formula, symmetry, system, functional, remark, result, measured
AlIr₄Mn₂Ge, P4/mmm, -, r²SCAN, -, atomic volume 13.8 Å3/atom, -
LiLaCdAs2, P3m1, -, HSE06, -, calculated direct band gap 1.56 eV, -
YB₂C₂, P4/mbm, compare: mixture, BEEF-vdW against the same mixture, -, BEEF-vdW energy relative to the mixture of competing phases -19 meV/atom, -
MgMn2FeO4, Pc, -, r2SCAN+U, -, heat of formation -2.10 eV atom⁻¹, -
NaTlO2, I41/amd, -, r²SCAN, -, atomic volume 13.4 Å3/atom, -
PbSn2IF5, Cm, -, HSE06, -, calculated direct band gap 3.66 eV, -
KB2H7, C2, -, PBE, -, magnetization M 0.00 μ_B/atom, -
Al₃Tl₂Rb₂F₁₃, C2/m, -, r2SCAN+rVV10, -, compression modulus 46 GPa, -
IrSi₃BP₄, P1, -, PBE, -, ρ_calc 4.80 g cm⁻³; energy of cohesion 4.92 eV atom⁻¹, -
Ir₅OsCoRe, P4/nmm, -, r²SCAN, -, compression modulus 353 GPa, -
titanite-type CaSi₂O₅, -, -, r²SCAN, -, atomic volume 10.0 Å3/atom, volume 10.00 Å³/atom (diffraction)
LiRuWO6, P-421m, transition: Néel, "r2SCAN+U fit to orders, mean field", -, molecular-field Néel point (fit to ordered spin states) 415 K, -
Cs2SnF6, P-3m1, -, PBE, -, atomic volume 20.9 Å3/atom, -
FeRbBr₄, I4₁/a, -, r2SCAN+rVV10, -, magnetization M 0.00 μ_B/atom, -
ordered UAs₀.₅P₀.₅, P6₃/mmc, -, r²SCAN, -, calculated band gap Eg 0.00 eV, -
BiRh₄Mg₂Lu, R3̄m, -, r²SCAN, -, magnetization M 0.00 μ_B/atom, -
ScHf4N5, C2/m, -, r²SCAN, -, ρ_calc 11.95 g cm⁻³; energy of cohesion 7.32 eV atom⁻¹; density of states at the Fermi energy 0.27 per eV per atom, -
CdOsSc₂, Fm3̄m, -, r²SCAN, -, atomic volume 18.5 Å3/atom, -
Mn₂CoF₆, C2/m, -, PBE+U, the magnetic order is undecided, maximum local magnetic moment 4.27 Bohr magnetons; saturation magnetization 0.64 T; energy by which FM order is favored over the best competing order -14 meV per magnetic atom, -
LiMnC₂O₆, P2/c, -, r2SCAN+U, -, maximum local magnetic moment 3.43 Bohr magnetons; saturation magnetization 0.00 T; energy by which FM order is favored over the best competing order -6 meV per magnetic atom, -
pyrite-type PbO₂, -, -, r2SCAN+rVV10, -, atomic volume 12.8 Å3/atom, PbO2 (P42/mnm): volume 13.88 Å³/atom (diffraction)
Ca2AlTaO6, P21/c, -, HSE06, -, heat of formation -3.17 eV atom⁻¹, -
Mg(OH)2·H2O, P1, -, rev-vdW-DF2, -, atomic volume 7.9 Å3/atom, -
Be₃Co₇B₈, P6/mmm, -, r²SCAN, -, maximum local magnetic moment 0.80 Bohr magnetons; saturation magnetization 0.00 T; absolute DOS spin polarization at EF 0.0 %; energy by which FM order is favored over the best competing order -7 meV per magnetic atom, -